DFT results

[DSH] ZnAl4Sb4S in R3m, on the lattice of ZnAl4As4S: calculated band gap = 0.95 eV
[DFT (PBEsol)] Cd5ZnS5Se in Cm: electron effective mass m* = 0.11 m₀
[PBEsol+DMFT] HfZrRuCo in F4̄3m: calculated band gap = 0.00 eV
[PBEsol+DMFT] AgCo₃CuAl₃ in P4mm: max. long-lived d moment (PM state) = 1.406 Bohr magnetons, max. d-shell μ_inst = 1.773 Bohr magnetons, quasiparticle mass enhancement factor m*/m_b = 3.468
[DFT (PBEsol)] Fe₂In₃ in P3̄m1, -1% biaxial strain in the (0001) plane: net spin moment = 0.85 μB per atom
[DFT (PBEsol)] L12 TiRh₃, +3.6% biaxial strain in the (110) plane, other dimensions held (remark: doubtful: the k-mesh, or the interpolation on it, may be too coarse): density of electronic states g(E) within roughly 0.2 eV on either side of the Fermi level = 1.041 states/eV per atom
[WC] NiAu₂ in Cmcm (remark: doubtful): density of electronic states g(E) within roughly 0.4 eV on either side of the Fermi level = 1.161 states/eV per atom
[vdW-DF-C09] Co₂CrGaO₆ in R3, +0.8% biaxial strain in the (0001) plane: maximum spin magnetic moment on a single atom = 2.457 Bohr magnetons
[DFT (r2SCAN)] CdMg3S3Se in Amm2: hole effective mass (harmonic mean over directions) = 0.544 m₀
[DFT (r2SCAN)] Be₂Zn₃Se₃Te₂ in Cm: cell volume per atom = 22.6 Å³/atom
[SevenNet-l3i5 (machine-learned potential)] Sc₂AsSb in R3̄m: arithmetic mean of the Voigt and Reuss shear moduli = 30.47 GPa, aggregate Young's modulus Y (VRH) = 80.17 GPa, elastic stiffness coefficient c11 = 107.3 GPa, elastic stiffness coefficient c12 = 50.83 GPa, elastic stiffness coefficient c13 = 57.89 GPa, elastic stiffness coefficient c33 = 103.7 GPa
[hybrid DFT (HSE06)] Hg₂MgSTe₂ in I4̄m2, -0.5% biaxial strain in the (110) plane: strain along the (110) plane normal = 0.671 %
[r2SCAN+D3(BJ)] ScHI2 in R3m: cell volume per atom = 23.7 Å³/atom
[hybrid DFT (HSE06)] Cs2GeClBr3 in Immm, -1% biaxial strain in the (001) plane: lattice parameter a = 5.282 Å, lattice parameter b = 5.494 Å, lattice constant c = 18.22 Å, mass per unit volume = 3.854 g/cm3, mean distance to the closest neighbouring atom = 3.012 Å, shortest Cl–neighbor distance in the first coordination shell = 2.641 Å
[PBEsol0] GaSeBr₇ in Pc: calculated lowest direct bandgap = 3.864 eV
[r2SCAN+rVV10] Ta₂MnS₂Se₄ in P3m1, spins ferromagnetic: net spin moment = 0.50 μB per atom
[rev-vdW-DF2] WF5 in C2/m: cell volume per atom = 13.8 Å³/atom
[BLYP] delafossite silver aluminium oxide in R3̄m: cell volume per atom = 11.9 Å³/atom; vs experimental value: AgAlO2 (P63/mmc): volume = 11.09 Å³/atom (diffraction)
[TASK] Au₃AsS₄ in I4̄2m: density of electronic states g(E) within roughly 0.2 eV on either side of the Fermi level = 0.061 states/eV per atom
[DFT (PBEsol)] AuCuFe₂O₄ in P6̄m2, on the lattice of AgCuFe2O4: density of electronic states g(E) within roughly 0.2 eV on either side of the Fermi level = 0.856 states/eV per atom, degree of spin polarisation around E_F = -90.61 %, maximum spin magnetic moment on a single atom = 1.013 Bohr magnetons
[PET-OMat-S (machine-learned potential)] Pt₃Te₂ in R32: cell volume per atom = 21.7 Å³/atom
[WC] zirconium silicon telluride, two-dimensional structure, +2% uniaxial strain along a shortest lattice vector: calculated band gap = 0.00 eV
[PET-OMAD-S (machine-learned potential)] PbCd₆S₃Se₄ in R3m: minimum optical phonon frequency ω_min at the Γ point (imaginary modes negative) = 30.58 1/cm
[MS-B86bl] Pd₂Pb in P6₃/mmc, -1% biaxial strain in the (0001) plane: calculated band gap = 0.00 eV